With PET-MAD-S 1.6+D3(BJ) (machine-learned potential), we obtain for Mg2Al2Se5 (P-3m1) (at 3 GPa) a volume per atom of 22 A^3/atom.
With MACE-MPA-0 (machine-learned potential), we obtain for CaTiGe2O7 (C2) (-0.5% biaxial strain in the (001) plane) a strain energy Es of 0.342 meV per atom and a mean in-plane stress σ∥ (positive = tensile) of -0.855 GPa.
With DFT (r2SCAN), we obtain for Ag8SiGe3S12 (P1) an E_f of -0.3 eV per atom.
With DFT (PBEsol), we obtain for GaAlCo4Nb2 (P4/mmm) (P4/mmm ordering, 67% unlike pairs) a calculated band gap of 0.0 eV.
Calculations on Co5Al4 (I4/mmm) (same cell size and shape as Fe4Co5) with optB88-vdW yield a net spin moment of 0.4 μ_B/atom.
Calculations on Co3RuY2 (R-3m) with PET-OMat-S (machine-learned potential) (remark: without LO-TO splitting) yield a highest-frequency Γ mode without LO–TO splitting of 237 cm^-1.
In experiments on Ti2S3 (phase not stated), the density is 3.584 g/cm³. Calculations on Ti2S3 (R-3) with DFT (r2SCAN) yield a length of lattice vector a of 5.948 angstrom, a c lattice constant of 17.32 angstrom, a density of 3.604 g/cm3, a mean NN distance of 2.448 angstrom, a shortest S–neighbor distance in the first coordination shell of 2.445 angstrom and a maximum distance from S to its first-shell neighbors of 2.466 angstrom.
Calculations on BiInO3 (Pna21) (+1.6% uniaxial strain along [010]) with hybrid DFT (HSE06) yield a calculated band gap of 4.2 eV.
Calculations on Ru3Re (P6_3/mmc) with SevenNet-0 (machine-learned potential) yield a K0 of 326 GPa.
Calculations on Zr6IrSb2 (P-62m) (+1.2% biaxial strain in the (0001) plane) with MACE-MPA-0 (machine-learned potential) yield a volume per atom of 22 A^3/atom.
With hybrid DFT (HSE06), we obtain for AuCsS2 (Cmcm) a density of 4.244 g/cm3, a mean NN distance of 2.653 angstrom, a length of lattice vector a of 6.152 angstrom, a b lattice parameter of 14.31 angstrom, a c lattice constant of 7.006 angstrom and a mean distance between the cesium site and the 8 closest atoms of 3.711 angstrom.
Calculations on SnNb (I4/mmm) with optPBE-vdW yield an E_f of 0.0 eV per atom.
Calculations on MgMoN2 (R-3m) with DFT (PBEsol) yield an E_f of -0.8 eV per atom.
With vdW-DF2, we obtain for Hg5Cu4Mn (P4/mmm) (+1.2% (001) biaxial strain) a net spin moment of 0.4 μ_B/atom.
With hybrid DFT (HSE06), we obtain for In4ZnP4Se (R3m) (same cell size and shape as ZnIn4P4S) a calculated Eg (direct) of 1.488 eV.
Calculations on InLiC (P6_3/mmc) with DFT-LDA yield an electron effective mass of 0.06 mₑ.
With hybrid DFT (HSE06), we obtain for YLaO2Te (I4mm) (-0.8% (001) biaxial strain) a volume per atom of 20 A^3/atom.
Calculations on TiMo2S8 (P-3m1) with HSE06+D3(BJ) yield a calculated Eg (direct) of 0.599 eV.
With DFT (PBEsol), we obtain for LaMg2Ba (Fm-3m) (remark: without LO-TO splitting) a highest-frequency Γ mode without LO–TO splitting of 180 cm^-1.
With DFT (r2SCAN), we obtain for CoPd3Ni4 (I4/mmm) a second-order elastic constant C13 of 169.6 GPa, a second-order elastic constant C33 of 255.5 GPa, a second-order elastic constant C44 of 121.0 GPa, a largest atomic spin magnetic moment of 2.196 Bohr magnetons, a local orbital moment on the most magnetic species of 0.084 Bohr magnetons and a Poisson's ratio (Voigt–Reuss–Hill average) of 0.325.
Calculations on InAlCl6 (C2) (+0.5% uniaxial strain along [100]) with HSE06+D3 yield a volume per atom of 25 A^3/atom.
With hybrid DFT (HSE06), we obtain for B2 SrTe (at a pressure of 2 GPa) a volume per atom of 32 A^3/atom.
In the lab, MnS (F-43m) at ambient pressure shows a volume of 21.95 Å³/atom (diffraction). With PET-OMat-S (machine-learned potential), we obtain for γ-MnS (P63mc) (at 1.5 GPa) (remark: not the ground state) a volume per atom of 22 A^3/atom.
With PET-OMAD-S (machine-learned potential), we obtain for Ga2PbSe2Te2 (Cccm) an E_f of -0.4 eV per atom.
Calculations on Ge3SnS2Se2 (Pmm2) with MACE-MPA-0 (machine-learned potential) (remark: without LO-TO splitting) yield a highest-frequency Γ mode without LO–TO splitting of 227 cm^-1.
Calculations on Pt5Co2Fe (Imma) with DFT (r2SCAN) yield a D(E) averaged from about 0.4 eV below to about 0.4 eV above EF of 0.698 states/eV per atom, a spin polarization near the Fermi level of -43.25 %, a largest atomic spin magnetic moment of 3.485 Bohr magnetons and an energy difference ΔE with respect to the Cmmm ordered configuration of -12.20 meV per atom.
Calculations on NiMn7 (Pmmm) (+4.5% (001) biaxial strain) with DFT (r2SCAN) (remark: doubtful) yield a calculated band gap of 0.0 eV.
Calculations on GaAuS2 (I-42d) with hybrid DFT (HSE06) yield a density of 6.468 g/cm3, a length of lattice vector a of 5.650 angstrom and a mean distance between the gold site and the 4 closest atoms of 2.513 angstrom.
Calculations on Ni4CoY2Si3 (P-4m2) (-2% [100] uniaxial strain) with DFT (PBEsol) yield a net spin moment of 0.2 μ_B/atom.
Experimentally, C17H15NO4 (P1) has a volume of 10.02 Å³/atom (293 K, diffraction). Calculations on C17H15NO4 (P1) with r2SCAN+D3(BJ) (remark: doubtful: the cell isn't fully relaxed) yield a volume per atom of 9 A^3/atom.
Calculations on Hf3Sc5C8 (R-3m) with SevenNet-l3i5 (machine-learned potential) yield a volume per atom of 13 A^3/atom.
Calculations on Pb3Fe2Mn (Cmmm) with DFT (PBEsol) yield a net spin moment of 1.1 μ_B/atom.